| formula | space group | functional | remark | net moment [μB/atom] | observed |
|---|---|---|---|---|---|
| GeS2F12 | Pnnm | r²SCAN+rVV10 | - | 0.0 | - |
| rhombohedral In2Mg3S6 | R3 | r²SCAN+rVV10 | - | 0.0 | - |
| tetragonal CuLaOTe | P4/nmm | r2SCAN | - | 0.0 | - |
| orthorhombic CsI7 | Cmcm | r²SCAN+rVV10 | - | 0.0 | - |
| rhombohedral Ge3Ir2 | R-3c | r2SCAN | - | 0.0 | - |
| tetragonal BiCuOTe | P4/nmm | r²SCANh | - | 0.0 | - |
| orthorhombic CeMnSi2 | Cmcm | r2SCAN | - | 0.0 | net moment 0.5 μB/atom (extrapolated to infinite field, at 4.2 K, by magnetic measurements, on a polycrystal) |
| cubic MoNa2O4 | - | HSE06 | - | 0.0 | - |
| MgGe4O9 | P321 | r2SCAN | - | 0.0 | - |
| rhombohedral InIr4Sc3 | R-3m | r2SCAN | - | 0.0 | - |
| orthorhombic RhSi2Sr | Cmcm | r2SCAN | - | 0.0 | - |
| triclinic Al20Gd12O47S | P1 | r2SCAN | the magnetic order is undecided | 0.2 | - |
| tetragonal Cu2Ti3 | P4/nmm | r2SCAN | - | 0.0 | - |
| rhombohedral As2SeTe2 | R-3m | optB86b-vdW | - | 0.0 | - |
| monoclinic O13Ti10 | C2/m | r2SCAN | - | 0.0 | - |
| orthorhombic Ca3PbS4 | Pmmm | optB86b-vdW | - | 0.0 | - |
| rhombohedral BrCa4HN2 | R-3m | r2SCAN | - | 0.0 | - |
| trigonal Gd2N3Zr | P-3m1 | r2SCAN | the magnetic order is undecided | 0.0 | - |
| monoclinic Hf2MoO6 | P2_1/c | r²SCAN+rVV10 | - | 0.0 | - |
| Ni2HfSi | Pnma | r2SCAN | - | 0.0 | - |
| chalcopyrite CdGeP2 | I-42d | r²SCAN+rVV10 | - | 0.0 | - |
| orthorhombic GaS | Pnnm | r2SCAN | - | 0.0 | - |
| Bi7TiSi8O28 | P1 | r2SCAN | the magnetic order is undecided | 0.0 | - |
| wurtz-stannite CdLi2S4Si | - | r2SCAN | - | 0.0 | - |
| Sc5S7 | C2/m | r²SCAN+rVV10 | - | 0.0 | - |
| tetragonal MoNZr | P4/nmm | PBEsol | - | 0.0 | - |
| orthorhombic As2MnMo | Pmn2_1 | r2SCAN | - | 0.8 | - |
| Ruddlesden-Popper O4Sr2Zr | - | r²SCAN+rVV10 | - | 0.0 | - |
| CsVWO6 | Imma | r2SCAN | - | 0.0 | - |
| monoclinic SbSe3Te | P2_1/m | optB86b-vdW | - | 0.0 | - |
| ZrFe2Si2 | I4/mmm | r2SCAN | - | 0.0 | - |
| AgGaTeS | Cc | HSE06 | - | 0.0 | - |